First-principles data

Compound	Symmetry	Method	Bandgap (r2SCAN, SOC not included) [eV]	experimental value
C23H15NO	P-1	r²SCAN	1.38	-
K$_4$SI$_2$	I4/mmm, No. 139	r²SCAN	2.00	-
LiHgCl3	Cmc21	r²SCAN	2.44	-
FrNa$_2$BS$_3$	Pmmn, No. 59	r²SCAN	2.79	-
C$_{22}$H$_{40}$N$_{10}$O$_8$	P-1, No. 2	r²SCAN	4.11	-
NaCaGeBr$_5$	C2/c, No. 15	r²SCAN	3.47	-
RbIO3	Pmn21	r²SCAN	3.11	RbIO3 (R3m): optical gap 4.0 eV (at an unstated temperature)
CsCu$_3$Sc$_2$S$_5$	Cmcm, No. 63	r²SCAN	1.31	-
K$_2$Cd$_2$Si$_2$O$_7$	P-31m, No. 162	r²SCAN	3.35	-
WMo$_3$Se$_2$S$_6$	P-6m2, No. 187	r²SCAN	0.79	-
CeWO5	C2/c	r²SCAN	1.52	-
KPaP$_2$	R-3m, No. 166	r²SCAN	1.46	-